Computed values

Formula	Space group	System	Method	Remark	Result	observed
beta-SnF2	P212121	-	PBE	-	E_f -2.26 eV/atom	SnF2 (monoclinic, C2/c): formation enthalpy -2.24 eV/atom
La2ZrN2S2	P-6m2	-	PET-MAD-S 1.6 (machine-learned potential)	-	min. optical phonon freq. at Γ (imag. as negative) 28.42 cm^-1	-
triclinic KLi₄NbO₅	P1̄	+3% biaxial strain parallel to (001)	PET-OMAD-S+D3(BJ) (machine-learned potential)	-	energy difference ΔE with respect to the unstrained lattice 11.56 meV per atom; mean in-plane stress σ∥ (positive = tensile) 5.768 GPa	-
cubic BaSnO3	Pm-3m	-	PBEsol	-	mean atomic volume 14.1 Å3/atom	volume 13.87 Å³/atom (diffraction)
monoclinic NbVO₅	Cm	-	PBEsol	-	E_f -2.53 eV/atom	-
tetragonal Mn₆AgZnN₂	P4/mmm	uniaxial strain ∥ [110]: +3%	LDA	-	mean strain normal to the load axis -0.905 %	-
tetragonal CaTi₂SnS₆	P4/mmm	-	PBE	-	E_f -1.00 eV/atom	-
orthorhombic Sc₂InYN₄	Cmmm	-	PBE	doubtful	orientationally averaged electronic relative permittivity εr,∞ 10.05	-
hexagonal ZrMoN₂	P6̄m2	+1% biaxial strain parallel to (0001)	PBEsol	without LO-TO splitting	top zone-centre optical mode 587 cm^-1	-
rhombohedral K₅Cl₃Br₂	R3̄m	+3.6% shear deformation between [0001] and [112̄0]	PBEsol	-	hole effective mass mh* harmonically averaged over directions 2.071 m_e; energy difference ΔE with respect to the unstrained lattice 1.784 meV per atom; shear stress 0.493 GPa	-
trigonal Pt₂SSe₃	P3m1	-	PBE+D3(BJ)	doubtful	density of states N(E) averaged over approximately EF ± 0.2 eV 0.203 states/eV per atom	-
orthorhombic CrWN₂	Pmm2	uniaxial strain ∥ [010]: +1%	PBEsol	-	longest N bond length in the first coordination shell 2.135 Å; mean strain normal to the load axis -0.199 %	-
rock-salt bismuth monoselenide	-	at 2 GPa	PBE	-	lattice constant a 6.094 Å; density ρ 8.450 g/cc; mean nearest-neighbour distance 3.047 Å; shortest center-to-vertex distance in the Bi coordination polyhedron 3.047 Å; longest Bi bond length in the first coordination shell 3.047 Å; volume change -3.298 %	BiSe (halite, Fm-3m) at ambient pressure: a = 5.99 Å (298 K); BiSe (nevskite, P-3m1) at ambient pressure: density 8.31 g/cm³ (from X-ray cell)
GeSc2SeTe3	Imm2	+3% uniaxial strain along [010], other dimensions held	PBEsol	doubtful: the gap is so narrow that the bands may be crossed or inverted	calculated VBM–CBM gap 0.03 eV	-
hexagonal ThGa₂	P6/mmm	+1.5% biaxial strain parallel to (0001)	r²SCAN	-	mean atomic volume 22.5 Å3/atom	unstrained ThGa2 (P6/mmm): volume 22.17 Å³/atom (diffraction)
hexagonal silica (SiO₂)	P6₃22	(0001) biaxial strain, ε∥ = +2.4%, ε⊥ = 0	PBE	without LO-TO splitting	top zone-centre optical mode 1211 cm^-1	unstrained SiO2 (P42/mnm): highest zone-centre phonon 966.2 cm⁻¹ (Raman)
wurtzite AlN	P63mc	-1.5% biaxial strain in the (11-20) plane	PBE+D3(BJ)	-	energy difference ΔE with respect to the unstrained lattice 5.467 meV per atom; mean in-plane stress σ∥ (positive = tensile) -5.693 GPa	-
BiAlO3	P63/mmc	-	r²SCAN	-	E_f -2.11 eV/atom	-
Mn6NaZnN2	P4/mmm	-	LDA	-	E_f -0.12 eV/atom	-
In2NP	P-3m1	-	rev-vdW-DF2	-	mean atomic volume 17.0 Å3/atom	-
rhombohedral GaAl₃O₆	R3̄	uniaxial strain ∥ [0001]: -1.5%	PBE	-	calculated VBM–CBM gap 4.86 eV	GaAl3O6 (alloy, R-3c): band gap 7.88 eV (film, XPS energy-loss onset)
4H-SnS2	P63mc	-1.6% biaxial strain in the (0001) plane	PBE+D3(BJ)	without LO-TO splitting	top zone-centre optical mode 362 cm^-1	unstrained SnS2 (P-3m1): highest zone-centre phonon 339 cm⁻¹ (single crystal, room-temperature far-infrared reflectivity)
spherocobaltite (cobalt carbonate)	-	keeping the MnCO₃ lattice	r²SCAN	-	total magnetic moment per atom 0.00 μB per atom	-
cubic Zn₂FeSi	Fm3̄m	-	PBE	not the ground state	E_f 0.38 eV/atom	-